TPSS run on 1T-SnSe₂ [P3̄m1, trigonal], 2D slab, 4 layers finished: CBM depth below vacuum = 5.30 eV [measured: SnSe2 (P-3m1): electron affinity = 5.18 eV (n-type)]
GGA-PBE run on Mg2SnSiN4 [I-4], (100) surface, 9.4 Å film finished: CBM depth below vacuum = 4.76 eV
GGA-PBEsol run on R8 Ge, (112̄0) surface, 12.3 Å film, hydrogen-capped finished: CBM depth below vacuum = 3.99 eV
r2SCAN+D4 run on zinc-blende ZnS [F-43m], (110) surface, 11.4 Å film finished: CBM depth below vacuum = 3.39 eV [measured: electron affinity = 3.8 eV ((110) face, photoemission ionisation energy minus band gap)]
GGA-PBEsol run on rhombohedral ordered Cd₀.₅Zn₀.₅Se [R3m, rhombohedral], (112̄0) surface, 10.3 Å film finished: CBM depth below vacuum = 4.22 eV
LDA run on anatase-type ZrO2 [I41/amd], (110) surface, 7.0 Å film finished: CBM depth below vacuum = 2.86 eV [measured: ZrO2 (phase not stated): electron affinity = 2.4 eV]
GGA-PBEsol run on As2Sb2SeS5, sheet (remark: doubtful) finished: CBM depth below vacuum = 4.82 eV
LAK run on trigonal Sn₃SSe₂ [P3̄m1, trigonal], (101̄0) surface, 7.2 Å film finished: CBM depth below vacuum = 4.04 eV
GGA-PBE run on rhombohedral ordered Sn₀.₅Ge₀.₅ [R3̄m, rhombohedral], (112̄0) surface, 6.6 Å film, hydrogen-capped finished: CBM depth below vacuum = 3.96 eV
r²SCAN run on AlN [F-43m], (110) surface, 6.2 Å film finished: CBM depth below vacuum = 3.01 eV [measured: AlN (phase not stated): electron affinity = 1.9 eV (clean surface, approximate)]
HSE06@PBE run on cubic Mg₂OsH₆ [Fm3̄m, cubic], (111) surface, 7.6 Å film finished: CBM depth below vacuum = 1.48 eV
GGA-PBEsol run on wurtzite BP, (112̄0) surface, 11.2 Å film finished: CBM depth below vacuum = 4.59 eV